compound	symmetry	case	theory	result	experiment
Ca3WO6	P21/c	-	r2SCANh	magnetic moment per atom 0.0 μ_B/atom	-
lapieite (CuNiSbS$_{3}$)	-	-	DFT-HSE06	theoretical smallest direct band-gap energy E$_{g}$,dir 1.42 eV	-
Na$_{3}$Si$_{3}$N$_{5}$	No. 2	-	DFT-r2SCAN	V/N 12 Å3/atom	-
Zr$_{6}$P$_{2}$N	No. 12	-	DFT-r2SCAN	formation energy -1.3 eV/atom	-
Zr$_{3}$Co$_{3}$Ga intermetallic	No. 63	-	anisotropic Eliashberg theory in PBEsol	T$_{c}$ obtained by solving the anisotropic Eliashberg equations 1.1 K	-
B2 strontium sulfide	-	-	PBE0	theoretical band gap 3.4 eV	SrS (Fm-3m): band gap = 4.1 eV
calcium palladium antimonide Ca$_{2}$Pd$_{3}$Sb$_{4}$	No. 139	-	DFT-r2SCAN	calculated density 6.96 g/cc; E$_{hull}$ (compound itself excluded from the hull) 20 meV atom⁻¹; cohesion energy 3.73 eV/atom; density of states at the Fermi energy 0.41 per eV per atom	-
tantalum tungsten selenide TaWSe$_{4}$	No. 187	-	r2SCAN, with independent particles	imaginary part of the film's refractive index at 365 nm 1.43; film refractive index at 365 nm 3.10	-
filled skutterudite LaFe4As12	Im-3	-	DFT-r2SCAN	calculated density 7.31 g/cc; E$_{hull}$ (compound itself excluded from the hull) -19 meV atom⁻¹; cohesion energy 3.69 eV/atom; density of states at the Fermi energy 0.41 per eV per atom	-
Sc$_{3}$AgGa$_{2}$ intermetallic	No. 164	-	DFT-r2SCAN	hyperbolic window width ΔE 0.00 eV; chroma in the L*a*b* color space 1; lightness L* 75.8; a* (+ red, − green) 1; CIELAB b* 0.0; minimum plasma frequency over polarization directions 2.47 eV	-
RbYTe2	P63/mmc	-	r2SCAN+rVV10	calculated density 4.85 g/cc; E$_{hull}$ (compound itself excluded from the hull) -137 meV atom⁻¹; cohesion energy 4.20 eV/atom	-
Sc$_{2}$SbS	No. 166	spin-orbit: if heavy	the Boltzmann equation for a metal (r2SCAN, scaled by Ziman's formula, with PBEsol's spin-orbit correction)	electrical resistivity due to phonon scattering at 77 K in the Ziman approximation, using r2SCAN with any correction for spin-orbit interaction 5.34 uOhm cm	-
DyO(NO$_{3}$)	No. 39	-	r2SCANh, of the electrons alone, at long wavelengths	linear birefringence 0.113; optical refractive index 1.703	-
TcCo$_{2}$In$_{4}$ intermetallic	No. 123	-	DFT-r2SCAN	magnetic moment per atom 0.0 μ_B/atom	-
NiAs-type CuSn	No. 194	-	DFT-r2SCAN	G-modulus 42 GPa; modulus of elasticity in tension 109 GPa	-
WRu2	Cmcm	-	r2SCAN+rVV10	incompressibility 336 GPa	-